Simulation summary

With DFT (PBEsol), we obtain for SbSc₂Se (P4/mmm) (on the lattice of In2SbSe) (remark: without LO-TO splitting) a highest-frequency Γ mode without LO–TO splitting of 206 1/cm. With optB88-vdW, we obtain for IrTe₂Tl (P3̄m1) a bulk modulus B0 of 50 GPa. Calculations on SnCdSe2 (P63mc) (on the lattice of SnZnSe2) with sX-LDA (remark: doubtful: the gap is so narrow that the bands may be crossed or inverted) yield a calculated Eg of 0.11 eV. With r2SCAN+D3(BJ)-ATM, we obtain for AlAsNa₃P (C2/m) a CBM effective mass of 0.48 m_0. With DFT-LDA, we obtain for LiO₈ (P1̄) an average volume per atom of 9.2 Å^3/atom. With HISS, we obtain for AlB₄N₄P (R3m) a calculated Eg of 0.92 eV. With DFT (r2SCAN), we obtain for ordered Ga₂.₅Al₀.₅NP₂ (P3m1) (+0.8% biaxial strain in the (11-20) plane) an average volume per atom of 17.4 Å^3/atom. With PET-OMat-S+D3(BJ) (machine-learned potential), we obtain for ordered Cd₀.₂₅Hg₀.₅Zn₀.₂₅Te (P3m1) an average volume per atom of 33.3 Å^3/atom. Calculations on CuNi₂PdSc₄ (R3̄m) (+1% biaxial strain in the (10-10) plane) with DFT (PBEsol) (remark: without LO-TO splitting) yield a highest-frequency Γ mode without LO–TO splitting of 258 1/cm. Calculations on HfSn2Te6 (P-3m1) with HSE06+D3(BJ) yield a density of states within about 0.2 eV of the Fermi energy of 0.179 states/eV per atom. Calculations on V2GaC (P63/mmc) with DFT (r2SCAN) yield an ab-plane electron-phonon resistivity at 300 K of 17.71 micro-ohm cm, a 300 K lattice-scattering resistivity along c of 42.63 micro-ohm cm, a λ of 0.324 and an electron mean free path λ (300 K) of 5.718 nm. Calculations on S₂SnZn (R3̄m) with DFT (PBEsol) yield a formation enthalpy of -0.47 eV atom⁻¹. Calculations on C₂SiZr (P6₃mc) with MS-PBEl yield an average volume per atom of 13.5 Å^3/atom. Calculations on F₆Fr₂GaNa (Fm3̄m) with PET-MAD-S 1.6 (machine-learned potential) yield an elastic constant C11 of 21.13 GPa, an elastic constant C12 of 47.20 GPa and an elastic constant C44 of 16.17 GPa. With TASK, we obtain for Ga2BiSbO8 (Cmmm) a calculated smallest valence-to-conduction band gap at the same k-point of 0.982 eV. With hybrid DFT (HSE06), we obtain for chalcopyrite ZnGeSb2 (I-42d) a volumetric mass density of 5.528 g cm⁻³, an average distance from each atom to its closest neighbor of 2.648 angstrom, a cell length a of 6.139 angstrom, a unit cell dimension c of 12.16 angstrom and a mean bond length between the Sb site and its 4 nearest neighbours of 2.650 angstrom. Calculations on AISe (R3̄m) (-1.5% biaxial strain in the (11-20) plane) with DFT (PBEsol) yield a lowest zone-center optical phonon frequency (negative if imaginary) of 55.10 1/cm. With DFT (PBEsol), we obtain for CdF₆In₂Mn (Fm3̄m) (remark: not the ground state) a CBM effective mass of 0.45 m_0. With PET-OMat-S+D3(BJ) (machine-learned potential), we obtain for wurtzite gallium mononitride an average volume per atom of 11.5 Å^3/atom. Measurements on it find a volume of 11.52 Å³/atom (diffraction). With MACE-MPA-0 (machine-learned potential), we obtain for Al₂Bi₃In₃P₂ (R3m) (remark: without LO-TO splitting) a highest-frequency Γ mode without LO–TO splitting of 310 1/cm. Calculations on SrCaAu2Sn2 (P-3m1) with BEEF-vdW yield a formation enthalpy of -0.68 eV atom⁻¹. With PBEsol+D3(BJ), we obtain for AgAuCuSbTe4 (P222) a density of states within about 0.2 eV of the Fermi energy of 0.518 states/eV per atom. With DFT (r2SCAN), we obtain for ordered InGaS₂.₅Se₀.₅ (C2) (remark: without LO-TO splitting) a highest-frequency Γ mode without LO–TO splitting of 350 1/cm. Calculations on Cr₂Fe₆MoSi₃ (Immm) with optPBE-vdW (remark: doubtful: it includes the strain energy of another functional's geometry) yield a formation enthalpy of -0.17 eV atom⁻¹.